formula & space group & case & experiment & functional & remark & result \\
\hline
ScCu$_{2}$GaO$_{4}$ & P$\bar{3}$m1, #164 & under uniaxial strain of +1.6% in the [0001] direction, other dimensions fixed & - & DFT-PBEsol & - & mean distance to the nearest neighbour 1.904 Å; shortest distance from Ga to its first shell of neighbours 2.043 Å; longest distance from Ga to its first shell of neighbours 2.043 Å \\
YSc & P-6m2 & - & - & rSCAN & - & density of states within about 0.2 eV of the Fermi level 1.787 states/eV per atom; mean Fermi velocity 2.727 10⁵ m/s \\
PbTi$_{2}$SnO$_{6}$ & P4/mmm, #123 & - & - & DFT-PBEsol & - & volume 12 Å³ per atom \\
HfNbTi$_{2}$O$_{8}$ & Cmm2, #35 & [100], [001] shear strain component = +4.5% & - & PBE+U & - & largest spin moment on one atom 0.000 μB \\
NaAgS & Pnma & - & - & DFT-PBE & without LO-TO splitting & top optical phonon 269 cm⁻¹ \\
Ta$_{2}$O$_{5}$ & Cmmm, #65 & ε_[010] = +0.75%, uniaxial & unstrained Ta2O5 (Pmmm): volume = 12.73 Å³/atom (diffraction) & DFT-PBEsol & - & volume 14 Å³ per atom \\
Fe$_{3}$Co$_{2}$ & I4/mmm, #139 & +2.25% (001) biaxial strain, out-of-plane dimension fixed & - & DFT-PBE & - & net moment 2.3 μB per atom \\
CoAg$_{2}$Cu & Pmm2, #25 & - & - & WC & - & density of states within about 0.2 eV of the Fermi level 0.942 states/eV per atom; mean Fermi velocity 2.725 10⁵ m/s; spin polarisation near the Fermi level -67.34 %; largest spin moment on one atom 1.604 μB \\
GaSb & - & - & - & DFT-PBEsol & - & volume 29 Å³ per atom \\
MoSTe & P3m1, #156 & +0.5% (0001) biaxial strain & - & PBE+D3(BJ) & - & density of states within about 0.4 eV of the Fermi level 0.111 states/eV per atom; energy relative to the unstrained cell 0.545 meV/atom; mean in-plane stress, positive in tension 1.031 GPa \\
Ba$_{2}$HfZrO$_{6}$ & P4/mmm, #123 & under 1.5 GPa & - & GLLB-SC & - & theoretical band gap 6.4 eV \\
β-Sn & I4$_{1}$/amd, #141 & +2% (001) biaxial strain, out-of-plane dimension fixed & - & DFT-r2SCAN & - & density of states within about 0.2 eV of the Fermi level 0.486 states/eV per atom; mean Fermi velocity 12.79 10⁵ m/s \\
SnGeSSe$_{3}$ & P3m1, #156 & -2.4% (0001) biaxial strain, out-of-plane dimension fixed & - & PET-OMat-S+D3(BJ) (machine-learned potential) & - & energy relative to the unstrained cell 13.41 meV/atom; mean in-plane stress, positive in tension -3.934 GPa \\
Al1 Bi1 Pd6 & P4/mmm & uniaxial strain ε = -1.5% along [001] & - & PET-MAD-S 1.6 (machine-learned potential) & - & energy relative to the unstrained cell 1.186 meV/atom; uniaxial stress, positive in tension -1.584 GPa \\
MgZn$_{2}$O$_{3}$ & Cm, #8 & ε_[100] = +1.6%, uniaxial & - & DFT-PBE & - & lattice constant a 12.13 Å; lattice constant b 3.284 Å; lattice constant c 7.712 Å; density 4.538 g/cm³; mean distance to the nearest neighbour 1.995 Å; shortest distance from Mg to its first shell of neighbours 1.979 Å \\
HfTi$_{2}$CN$_{2}$ & P3m1, #156 & - & - & PET-OMAD-S (machine-learned potential) & - & volume 10 Å³ per atom \\